{"compound": "EuGe2-type calcium disilicide", "space_group": "P3̄m1, No. 164", "method": "RPBE", "cell parameter a [Å]": 3.918, "unit-cell edge length c [Å]": 5.015, "measured": "a = 3.85, c = 5.2 Å (diffraction)"}
{"compound": "layered Ruddlesden-Popper perovskite Ca₃Zr₂O₇", "system": "(001) film at -2% biaxial strain, space group Cmc21, the ideal Ruddlesden-Popper cell's axes a ≤ b", "method": "DFT-LDA", "remark": "not checked against measurements", "a-axis lattice constant [Å]": 3.907, "unit-cell edge length b [Å]": 3.907, "cell parameter along the c axis [Å]": 19.852, "V_cell/Z [Å3]": 151.48, "avg. ∠M–X–M (X = anion linking MX₆ octahedra) [degrees]": 144.0}
{"compound": "polar orthorhombic (Pca21) HfO₂", "system": "(101) growth plane, +3% biaxial strain", "method": "DFT-LDA", "remark": "not checked against measurements", "a-axis lattice constant [Å]": 5.198, "cell parameter b [Å]": 5.127, "unit-cell edge c [Å]": 5.012}
{"compound": "layered hexagonal (held flat) GaN with Ca on 8.33% of the cation sites and Hf on 8.33% of the cation sites", "system": "stress-free, one quasi-random Ga40Ca4Hf4N48 cell", "method": "r2SCAN+rVV10", "remark": "not checked against measurements", "a-axis lattice constant [Å]": 3.400, "unit-cell edge c [Å]": 4.665}
{"compound": "Pd3In", "space_group": "Pm-3m", "method": "r2SCAN meta-GGA", "cell parameter a [Å]": 3.999}
{"compound": "180° domain wall of (010) orientation in Hf₀.₇₅₀Ti₀.₂₅₀O₂ in its polar orthorhombic Pca2_1 structure", "system": "tetragonal pattern flipped at the wall, polar layers unshifted, local structure as in the Pbca phase, one random solid-solution snapshot, N = 168 sites", "method": "r2SCAN+rVV10", "a_single-domain [Å]": 5.210, "lattice constant b (of a single domain) [Å]": 4.938, "single-domain lattice constant c [Å]": 4.990}
{"compound": "rock-salt phase of Al₀.₆₇Sc₀.₃₃N containing 4.17 at.% Ti (cation basis) and 4.17 at.% C (anion basis)", "system": "zero stress, one Al₃₀Sc₁₆Ti₂C₂N₄₆ special quasirandom structure (SQS)", "method": "DFT-LDA", "remark": "not checked against measurements", "a-axis lattice constant [Å]": 4.191}
{"compound": "wurtzite-structure Al₀.₆₇Sc₀.₃₃N with 16.7% of its cation sites occupied by Y", "system": "(0001) film, equibiaxial strain -3%, one SQS realization, cell contents Al₂₄Sc₁₆Y₈N₄₈", "method": "DFT (PBEsol)", "remark": "not checked against measurements", "a-axis lattice constant [Å]": 3.310, "unit-cell edge c [Å]": 5.194}
{"compound": "wurtzite-structure AlN with 33.3% of its cation sites occupied by Y", "system": "zero stress, one Al₃₂Y₁₆N₄₈ special quasirandom structure (SQS)", "method": "r2SCAN+rVV10", "remark": "not checked against measurements", "a-axis lattice constant [Å]": 3.346, "unit-cell edge c [Å]": 5.169}
{"compound": "Pca2₁ Hf₀.₅Zr₀.₅O₂ with 18.8% La on cation sites, compensated by vacancies on 4.69% of O sites", "system": "zero stress, one Hf₁₃Zr₁₃La₆O₆₁ special quasirandom structure (SQS)", "method": "r2SCAN meta-GGA", "remark": "not checked against measurements; the polar phase is strongly distorted", "a-axis lattice constant [Å]": 5.315, "cell parameter b [Å]": 5.154, "unit-cell edge c [Å]": 5.215}
{"compound": "rocksalt-structured GaN with substitutional In at a cation fraction of 50%", "system": "zero stress, one Ga₂₄In₂₄N₄₈ special quasirandom structure (SQS)", "method": "r2SCAN+rVV10", "remark": "not checked against measurements", "a-axis lattice constant [Å]": 4.485}
{"compound": "Pca2₁ HfO₂ with 3.12% Ba on cation sites, compensated by vacancies on 1.56% of O sites", "system": "(111) film, equibiaxial strain -2%, one SQS realization, cell contents Hf₃₁BaO₆₃", "method": "DFT-LDA", "remark": "not checked against measurements", "a-axis lattice constant [Å]": 5.158, "cell parameter b [Å]": 4.942, "unit-cell edge c [Å]": 4.983}
{"compound": "Pca2₁ HfO₂ with 6.25% Ca on cation sites, compensated by vacancies on 3.12% of O sites", "system": "(001) film, equibiaxial strain 0%, one SQS realization, cell contents Hf₃₀Ca₂O₆₂", "method": "DFT-LDA", "remark": "not checked against measurements", "a-axis lattice constant [Å]": 5.190, "cell parameter b [Å]": 4.981, "unit-cell edge c [Å]": 5.038}
{"compound": "rock salt AlN with Hf on 12.5% of the cation sites and compensating vacancies on 4.17% of the cation sites", "system": "stress-free, one quasi-random Al40Hf6N48 cell", "method": "r2SCAN meta-GGA", "remark": "not checked against measurements", "a-axis lattice constant [Å]": 4.132}
{"compound": "anatase TiO2 with 2 Ge for Ti in 8 formula units", "system": "one quasi-random cell, stress-free, space group C2/m, the ideal anatase cell's axes a ≤ b", "method": "DFT (PBEsol)", "remark": "not checked against measurements", "a-axis lattice constant [Å]": 3.737, "unit-cell edge length b [Å]": 3.755, "cell parameter along the c axis [Å]": 9.541, "V_cell/Z [Å3]": 33.48, "maximum deviation of the cell angles from 90° [degrees]": 0.2}
{"compound": "zinc- and zirconium-codoped wurtzite AlN, with 8.33% and 8.33% of cation sites occupied, respectively", "system": "(0001) film, equibiaxial strain +2%, one SQS realization, cell contents Al₄₀Zn₄Zr₄N₄₈", "method": "DFT-LDA", "remark": "not checked against measurements", "a-axis lattice constant [Å]": 3.209, "unit-cell edge c [Å]": 4.890}
{"compound": "NaCl-type AlN with 16.7% Mg and 16.7% Zr substitution on the cation sublattice", "system": "zero stress, one Al₃₂Mg₈Zr₈N₄₈ special quasirandom structure (SQS)", "method": "DFT-LDA", "remark": "not checked against measurements", "a-axis lattice constant [Å]": 4.177}
{"compound": "Lu-doped layered hexagonal GaN (8.33% of cation sites, layers held flat)", "system": "zero stress, one Ga₄₄Lu₄N₄₈ special quasirandom structure (SQS)", "method": "DFT-LDA", "remark": "not checked against measurements", "a-axis lattice constant [Å]": 3.332, "unit-cell edge c [Å]": 4.644}
{"compound": "wurtzite Al0.75Sc0.25N with B on 2.08% of the cation sites", "system": "stress-free, one quasi-random Al35Sc12BN48 cell", "method": "DFT (PBEsol)", "remark": "not checked against measurements", "a-axis lattice constant [Å]": 3.218, "unit-cell edge c [Å]": 4.964}
{"compound": "zinc- and zirconium-codoped wurtzite AlN, with 16.7% and 16.7% of cation sites occupied, respectively", "system": "(0001) film, equibiaxial strain +3%, one SQS realization, cell contents Al₃₂Zn₈Zr₈N₄₈", "method": "DFT-LDA", "remark": "not checked against measurements", "a-axis lattice constant [Å]": 3.296, "unit-cell edge c [Å]": 4.844}
{"compound": "gamma-TiCu", "space_group": "P4/nmm", "method": "r2SCAN meta-GGA", "cell parameter a [Å]": 3.0995, "unit-cell edge length c [Å]": 5.8723, "measured": "a = 3.12, c = 5.92 Å (B11)"}
{"compound": "rocksalt-structured AlN with substitutional Er at a cation fraction of 8.33%", "system": "zero stress, one Al₄₄Er₄N₄₈ special quasirandom structure (SQS)", "method": "r2SCAN+rVV10", "remark": "not checked against measurements", "a-axis lattice constant [Å]": 4.127}
{"compound": "rutile TiO₂ with 1 Ti replaced by Si in a supercell of 8 formula units", "system": "(001) film biaxially strained by 0%, space group C2/m, indexed on the ideal rutile cell with a ≤ b", "method": "DFT-LDA", "remark": "not checked against measurements", "a-axis lattice constant [Å]": 4.506, "unit-cell edge length b [Å]": 4.506, "cell parameter along the c axis [Å]": 2.895, "V_cell/Z [Å3]": 29.39, "maximum deviation of the cell angles from 90° [degrees]": 0.1}
{"compound": "perovskite compound SrTiO₃", "system": "stress-free, space group Cc, pseudocubic axes a ≤ b ≤ c", "method": "r2SCAN+rVV10", "remark": "its symmetry isn't settled", "a-axis lattice constant [Å]": 3.894, "unit-cell edge length b [Å]": 3.899, "cell parameter along the c axis [Å]": 3.899, "V_cell/Z [Å3]": 59.20}